Compound	Space group	Case	lab value	Functional	Remark	Result
Pb3PtS7Te	R3m, #160	-	-	r²SCAN	doubtful	hole conductivity effective mass (directional harmonic mean) 1.819 m₀
Zr3PdZn2	P4mm, #99	-	-	MACE-MPA-0 (machine-learned potential)	-	V/N 18.8 Å³/atom
LaY3In4O12	Pm, #6	-	-	GGA-PBEsol	-	hole conductivity effective mass (directional harmonic mean) 1.147 m₀; isotropic shear modulus μ (Hill approximation) 56.25 GPa; aggregate Young's modulus Y (VRH) 150.7 GPa; highest phonon frequency at q = 0 for the cell used in the calculation 605.7 cm-1; energy of mixing ΔE_mix (reference states: LaInO3 and YInO3, both in space group Pnma) 4.982 meV per atom; Poisson's ratio (Voigt–Reuss–Hill average) 0.340
Au2AgZn	P4/mmm, #123	-	-	GGA-PBEsol	-	ΘD (elastic) 180.5 K
wurtzite MgS	P63mc	started as wurtzite	MgS (Fm-3m): highest zone-centre phonon 240 cm⁻¹ (infrared spectroscopy)	GGA-PBEsol	without LO-TO splitting	highest Γ-point phonon frequency 339 cm-1
Mg6NPSb2	Fm-3m, #225	-	-	HSE	-	density ρ 3.746 g/cc; avg. NN distance rNN 2.375 Å; unit cell dimension a 9.166 Å; ⟨dNN⟩ (Sb site, 12-fold coordination) 3.246 Å
Nb5Cu	P4/mmm, #123	-	-	HSE	-	density of states within about 0.2 eV of the Fermi energy 0.846 states/eV per atom
Ca2AgZn3	R-3m, #166	-	-	GGA-PBEsol	-	theoretical band gap 0.00 eV